Computed values

Q: What does GGA-PBE give for K2ClBr (space group R-3m, No. 166) ((0001) biaxial strain, ε = +2.25%)?
A: The theoretical energy band gap is 4.69 eV.

When HfO2 (monoclinic, P21/c) is measured, the band gap is 5.8 eV.
Q: What does GGA-PBE give for HfO2 (space group P4_2/nmc, No. 137)?
A: The theoretical energy band gap is 4.67 eV.

Q: What does r2SCANh give for InLuO3 (space group R32, No. 155)?
A: The theoretical energy band gap is 3.67 eV.

Task: estimate the HSE06@PBE result for K2AuAs (space group Cmcm, No. 63) ((001) biaxial strain, ε = -1%).
Answer: theoretical energy band gap 1.53 eV

When unstrained CuBiSeCl2 (Pnma) is measured, the band gap is 1.33 eV (powder, 300 K, diffuse reflectance).
Q: What does HSE give for CuBiSeCl2 (space group Cmcm, No. 63) (in the CuBiSCl2 lattice)?
A: The theoretical energy band gap is 1.92 eV.

Task: estimate the LDA result for Ag2PbSnO4 (space group P-3m1, No. 164) (at 4 gigapascals).
Answer: theoretical energy band gap 0.00 eV

Q: What does HSE03 give for Mo2S2SeTe (space group P3m1, No. 156)?
A: The theoretical energy band gap is 0.71 eV.

Q: What does MS2 give for In3PSb2 (space group Imm2, No. 44) (-1.5% [100] uniaxial strain)?
A: The theoretical energy band gap is 0.00 eV.

Task: estimate the HSE06@PBE result for rhombohedral KNbO3 (space group R3m, No. 160).
Answer: theoretical energy band gap 3.85 eV

Task: estimate the r2SCAN+rVV10 result for Ta4Nb4As3P5 (space group Pm, No. 6) (+1.6% uniaxial deformation along [100], cell otherwise fixed).
Answer: theoretical energy band gap 0.00 eV

Task: estimate the LDA result for Pd2NiSi6 (space group Immm, No. 71) (in the Co2NiSi6 lattice).
Answer: theoretical energy band gap 0.00 eV

Task: estimate the PBE0@PBE result for CuPt-ordered GaAlAs2 (at 1 gigapascals).
Answer: theoretical energy band gap 2.33 eV

Q: What does r2SCAN+D3(BJ) give for K2CdF2Br2 (space group P4/mmm, No. 123) (in the K2CdF2I2 lattice)?
A: The theoretical energy band gap is 3.84 eV.

Task: estimate the LDA result for SnSi5Ge6 (space group Pmm2, No. 25) (-0.75% [010] uniaxial strain).
Answer: theoretical energy band gap 0.24 eV

Task: estimate the HSEsol result for a sheet of GeS.
Answer: theoretical energy band gap 0.97 eV

When Si3N4 (amorphous) is measured, the band gap is 5.0 eV (stoichiometric).
Task: estimate the HSE06@PBE result for willemite-II Si3N4.
Answer: theoretical energy band gap 5.52 eV

Task: estimate the WC result for VPt2Si3 (space group Pmc21).
Answer: theoretical energy band gap 0.00 eV

Task: estimate the r²SCAN result for MgHfO3 (space group R32).
Answer: theoretical energy band gap 5.36 eV

Task: estimate the optB86b-vdW result for Cs4PCl (space group P-6m2, No. 187).
Answer: theoretical energy band gap 0.33 eV

Q: What does HSE06@PBE give for Li2TaNbO6 (space group R3, No. 146)?
A: The theoretical energy band gap is 5.44 eV.

Q: What does GGA-PBE give for CoPdNi (space group I4mm, No. 107)?
A: The theoretical energy band gap is 0.00 eV.

Task: estimate the GGA-PBEsol result for Pd2GaSb (space group Pmn2_1, No. 31) (in the Ni2GaSb lattice).
Answer: theoretical energy band gap 0.00 eV

Q: What does r²SCAN give for Sr2Zr2SSe5 (space group Amm2, No. 38)?
A: The theoretical energy band gap is 0.00 eV.

In experiments on CsH (Fm-3m), the band gap is 4.4 eV (at zero pressure).
Q: What does GW (G₀W₀@PBE) give for rock-salt CsH (space group Fm-3m, No. 225)?
A: The theoretical energy band gap is 4.22 eV.